DFT results

ZrHfCrSe (space group No. 51), superlattice, 2/2 stacking
functional: BEEF-vdW
remark: doubtful: it includes the strain energy of another functional's geometry
E_f: -0.3 eV/atom

LaYMnRh2 (space group No. 47), superlattice, 1/1 stacking
functional: BEEF-vdW
remark: doubtful: it includes the strain energy of another functional's geometry
E_f: -0.6 eV/atom

Hf2OsAl3 (space group No. 194)
functional: HSE06
E_f: -0.7 eV/atom

CoPdNi2 (space group No. 166)
functional: vdW-DF-cx
remark: doubtful: it includes the strain energy of another functional's geometry
E_f: 0.1 eV/atom

CsAuS2 (space group No. 127)
functional: r2SCAN
E_f: -0.7 eV/atom

Ca2SnPbAsP (space group No. 6), superlattice, 2/2 stacking
functional: LDA
remark: doubtful: it includes the strain energy of another functional's geometry
E_f: -0.7 eV/atom

HgSnSe (space group No. 67)
functional: r2SCAN
E_f: -0.3 eV/atom

NaAgCdSe2 (space group No. 156)
functional: r2SCAN
E_f: -0.7 eV/atom

hexagonal cesium cadmium bromide
functional: r2SCAN+rVV10
E_f: -1.7 eV/atom
experimental value: formation enthalpy = -743 kJ/mol (powder, 298.1 K, solution calorimetry)

Cd2In2BiSbSe2 (space group No. 6), superlattice, 1/1 stacking
functional: HSE06
remark: doubtful: it includes the strain energy of another functional's geometry
E_f: -0.4 eV/atom

Sr2La2CoRh (space group No. 12), superlattice, 2/2 stacking
functional: SevenNet-l3i5 (machine-learned potential)
E_f: -0.3 eV/atom

Fe3CuBi4Te4 (space group No. 6)
functional: SevenNet-0 (machine-learned potential)
remark: not the ground state; doubtful: it relaxed to a cell whose proportions differ from the given one's by over 8%
E_f: 0.2 eV/atom

HfNiCuAl (space group No. 164)
functional: PBEsol
E_f: -0.5 eV/atom

LaYC4 (space group No. 129), superlattice, 2/2 stacking
functional: PET-OMat-S (machine-learned potential)
E_f: -0.2 eV/atom

YSiGe (space group No. 191), superlattice, 1/1 stacking
functional: PBEsol
E_f: -0.6 eV/atom

YFeC2 (space group No. 9)
functional: SevenNet-0 (machine-learned potential)
E_f: -0.4 eV/atom

CaYSeS (space group No. 123), superlattice, 3/3 stacking
functional: r2SCAN
E_f: -2.3 eV/atom

MgCdZn2Se4 (space group Pmm2)
functional: OFR2
remark: doubtful: it includes the strain energy of another functional's geometry
E_f: -0.9 eV/atom

Ta2Rh2CuAu (space group No. 99), superlattice, 1/1 stacking
functional: PET-OMAD-S (machine-learned potential)
E_f: -0.4 eV/atom

Zr4TaWAu2 (space group P4/mmm), 1 + 1 superlattice
functional: HSE06
remark: doubtful: it includes the strain energy of another functional's geometry
E_f: -0.2 eV/atom

AgPtB (space group P-6m2), 2 + 2 superlattice
functional: PBEsol
E_f: 0.2 eV/atom

Y2SnGe (space group Amm2), 1 + 1 superlattice
functional: PET-MAD-S 1.6 (machine-learned potential)
E_f: -0.9 eV/atom

Ca2MgBeSb2H2 (space group No. 156), superlattice, 3/3 stacking
functional: TM
E_f: -0.6 eV/atom

ZnHg2SSe2 (space group No. 36)
functional: MACE-MPA-0 (machine-learned potential)
E_f: -0.4 eV/atom

Sr2Zn2In4SnPb (space group P4mm), 1 + 1 superlattice
functional: GAM
remark: doubtful: it includes the strain energy of another functional's geometry
E_f: 0.1 eV/atom

CrNi4 (space group I4/m)
functional: PBEsol
E_f: 0.0 eV/atom

Co4Rh (space group No. 87)
functional: PET-OMat-S (machine-learned potential)
E_f: 0.0 eV/atom

Mo2AlN (space group No. 187)
functional: AM05
remark: doubtful: it includes the strain energy of another functional's geometry
E_f: -0.4 eV/atom

Sc3TiNiPt (space group No. 51), superlattice, 2/2 stacking
functional: AM05
remark: doubtful: it includes the strain energy of another functional's geometry
E_f: -0.5 eV/atom

SrCaMgGa7 (space group No. 115), superlattice, 2/2 stacking
functional: PET-OMat-S (machine-learned potential)
E_f: -0.4 eV/atom

HfTiBr3Cl3 (space group No. 157), superlattice, 1/1 stacking
functional: HSE06+D3(BJ)
remark: doubtful: it includes the strain energy of another functional's geometry
E_f: -1.8 eV/atom

MoPtSi (space group Pnma)
functional: SOGGA
remark: doubtful: it includes the strain energy of another functional's geometry
E_f: -0.6 eV/atom